{"compound": "Be2KF5", "space_group": "I4_1", "method": "r2SCAN+rVV10", "crystallographic density D_x [g cm⁻³]": 2.06, "energy above the lowest-energy combination of other phases [meV per atom]": 26, "cohesive energy per atom [eV atom⁻¹]": 5.07}
{"compound": "silver plumbite (Ag2PbO2)", "space_group": "C2/c", "method": "r2SCAN+rVV10", "crystallographic density D_x [g cm⁻³]": 8.85, "energy above the lowest-energy combination of other phases [meV per atom]": 1, "cohesive energy per atom [eV atom⁻¹]": 3.67}
{"compound": "Cs2TiI6", "space_group": "Fm-3m", "method": "rev-vdW-DF2", "ΔH_f [eV atom⁻¹]": -1.17}
{"compound": "full-Heusler BiPd2Y", "method": "r²SCAN", "atomic volume [Å3/atom]": 20.5}
{"compound": "VLiN2", "space_group": "R-3m", "method": "r2SCAN+rVV10", "magnetization M [μ_B/atom]": 0.00}
{"compound": "Ni3RbS4", "space_group": "P6/mmm", "method": "GGA-PBE", "crystallographic density D_x [g cm⁻³]": 3.42, "energy above the lowest-energy combination of other phases [meV per atom]": 11, "cohesive energy per atom [eV atom⁻¹]": 3.98, "DOS at the Fermi level [per eV per atom]": 0.94}
{"compound": "lithium chromium oxide (LiCrO2)", "space_group": "Fd-3m", "method": "r2SCAN+U", "current spin polarization along the optimal direction [%]": 0.0, "max. AM spin splitting [eV]": 0.00, "mean altermagnetic spin-splitting energy ⟨ΔE⟩ [eV]": 0.000, "energy of the lowest non-altermagnetic order relative to the lowest altermagnetic order [meV per magnetic atom]": -2.0}
{"compound": "Cu3Pd2Pm", "space_group": "Imm2", "method": "r²SCAN", "atomic volume [Å3/atom]": 16.0}
{"compound": "ZnCsSbAs", "space_group": "P4/nmm", "method": "GGA-PBE", "atomic volume [Å3/atom]": 32.4}
{"compound": "TiNaCs2F6", "space_group": "Fm-3m", "method": "r²SCAN", "magnetization M [μ_B/atom]": 0.10}
{"compound": "GaAuZn2O4", "space_group": "R3m", "method": "r²SCAN", "atomic volume [Å3/atom]": 12.5}
{"compound": "YTaBr8", "space_group": "I-4", "method": "r2SCAN+rVV10", "magnetization M [μ_B/atom]": 0.00}
{"compound": "Ni3ScB", "space_group": "Pm-3m", "method": "GGA-PBE", "atomic volume [Å3/atom]": 12.0}
{"compound": "hexagonal niobium disilicide", "method": "GGA-PBE", "atomic volume [Å3/atom]": 14.7, "measured": "volume 14.60 Å³/atom (diffraction)"}
{"compound": "Au(AsF6)F2", "space_group": "P-1", "system": "anion: F", "method": "r2SCAN+D4", "ΔE_hydrolysis (to HF) [eV per H₂O]": -0.39}
{"compound": "thorite (thorium orthosilicate)", "method": "r2SCAN+rVV10", "ΔH_f [eV atom⁻¹]": -3.67, "measured": "formation enthalpy -2118 kJ/mol, or -3.658 eV per atom (by oxide melt solution calorimetry)"}
{"compound": "La2AsO2", "space_group": "Fddd", "method": "r²SCAN", "atomic volume [Å3/atom]": 22.5}
{"compound": "K2LiInF6", "space_group": "Fm-3m", "method": "r²SCAN", "crystallographic density D_x [g cm⁻³]": 3.77, "energy above the lowest-energy combination of other phases [meV per atom]": -11, "cohesive energy per atom [eV atom⁻¹]": 4.13}
{"compound": "lithium arsenide (Li3As)", "space_group": "Fm-3m", "method": "GGA-PBE", "atomic volume [Å3/atom]": 14.4, "measured": "Li3As (P63/mmc): volume 16.27 Å³/atom (diffraction)"}
{"compound": "Cu2CaO2", "space_group": "I-42d", "method": "HSE06", "calculated band-gap energy [eV]": 2.80}
{"compound": "trisodium vanadate (Na3VO4)", "space_group": "Pmn2_1", "method": "HSE06", "calculated direct band gap [eV]": 5.82}
{"compound": "LaLuSe3", "space_group": "Pnma", "system": "no spin", "method": "r2SCAN+rVV10", "atomic volume [Å3/atom]": 27.1}
{"compound": "hexagonal lanthanum oxysulfide", "space_group": "P-3m1", "method": "HSE06", "calculated band-gap energy [eV]": 4.11}
{"compound": "Ba2CrF6", "space_group": "Cmce", "method": "r2SCAN+U", "crystallographic density D_x [g cm⁻³]": 5.17}